Calculations on the Zn2STe(11-20) surface (R3m) (film thickness 4.0 Å) with WC yield a surface energy of 0.3 J m-2. With MACE-MPA-0 (machine-learned potential), we obtain for the La2CrAl3(10-10) surface (P63/mmc) (film thickness 4.9 Å) a surface energy of 0.8 J m-2. Calculations on a neutral hydrogen interstitial in Zr4RhCo (I422) (24-atom host supercell, chemical potentials taken from the elemental phases) with r²SCAN yield a ΔE_f of -0.8 eV. With HSE12s, we obtain for the Rh4Ni(101) surface (I4/mmm) (film thickness 7.9 Å) (remark: doubtful: the run may have ended in a false, metastable or unconverged electronic or spin state) an average DOS within approximately ±0.2 eV of the Fermi level of 0.882 states/eV per atom. With HSE, we obtain for FeRu2B3 (R32) an average DOS within approximately ±0.4 eV of the Fermi level of 0.243 states/eV per atom, a Voigt–Reuss–Hill shear modulus of 203.1 GPa, a VRH-averaged elastic modulus E of 506.3 GPa, a max. Γ phonon freq. (computed cell) of 669.0 1/cm, an E_mix (ref. RuB and FeB, both P-6m2) of 45.97 meV/atom and a Voigt-Reuss-Hill Poisson ratio ν_VRH of 0.247. With r2SCAN+SOC, we obtain for the MgYPdAu(110) surface (F-43m) (film thickness 4.8 Å) a WF of 3.2 eV. Calculations on orthorhombic copper cadmium germanium selenide with HSE yield a calculated HOMO-LUMO energy gap ΔE_HL of 0.945 eV. With HSE, we obtain for the TaMo(110) surface (I4/mmm) (film thickness 14.4 Å) a calculated band gap of 0.0 eV. With r²SCAN, we obtain for a neutral Mn-on-Ni antisite (site 2 of 5) in MnNi14As (P4/mmm) (32-atom cell, from the pure elements) a ΔE_f of -0.8 eV. With GGA-PBEsol, we obtain for GdFe2B2 (I4/mmm) an a-axis length of 3.580 Å, a c-axis length of 9.411 Å, a crystal density of 8.002 g cm⁻³, a mean nearest-neighbour (NN) spacing of 2.173 Å and a minimum nearest-neighbour distance of 1.979 Å. When GdFe2B2 (I4/mmm) is measured, a = 3.558, c = 9.507 Å. With GGA-PBEsol, we obtain for CaLa2Pd2 (P4/mbm) a formation enthalpy of -0.6 eV atom⁻¹. Calculations on silver incorporated on the tantalum sublattice (site 1 of 2) in SrTa4O11 (P6322) (on 1 of 8 sublattice sites) with r2SCAN-L yield a calculated width of the largest electronic gap close to E_F of 2.708 eV and a calculated HOMO-LUMO energy gap ΔE_HL of 0.839 eV.